CdHfLi₂S₄ (Pmn2₁)
functional: r²SCAN
ΔE_f: -1.40 eV/atom

Cu₄NiS₇Si₂ (C2)
functional: GGA-PBE
ΔE_f: -0.43 eV/atom

CeBC (C2/m)
functional: r²SCAN
ΔE_f: -0.49 eV/atom

C₂MnNa₂O₆ (R-3)
functional: r2SCAN+U
ΔE_f: -1.91 eV/atom

Ca₅Si₃ (I4/mcm)
functional: r²SCAN
ΔE_f: -0.56 eV/atom
measured: formation enthalpy = -442.4 kJ/mol (powder, 298 K, Knudsen effusion mass spectrometry and microbalance)

BNi₆Si₂ (P-62m)
functional: GGA-PBE
ΔE_f: -0.48 eV/atom

K2Ni4P3 (Amm2)
functional: r2SCAN+rVV10
ΔE_f: -0.40 eV/atom

I₆Mg₂Pb (P-31m)
functional: r2SCAN+rVV10
ΔE_f: -1.04 eV/atom